Simulation summary

formula; symmetry; system; method; volume per atom [A^3/atom]; experiment
Zn2SeTe; R3m; -; PET-OMat-S+D3(BJ) (machine-learned potential); 25.4; -
C36 NbCo2; P63/mmc; at 20 GPa; PET-OMat-S (machine-learned potential); 11.7; NbCo2 (Fd-3m) at ambient pressure: volume 12.95 Å³/atom (diffraction)
CSi3; P-4m2; -; SCAN; 14.7; -
MgSiN2; R3m; -; r2SCAN+rVV10; 10.7; -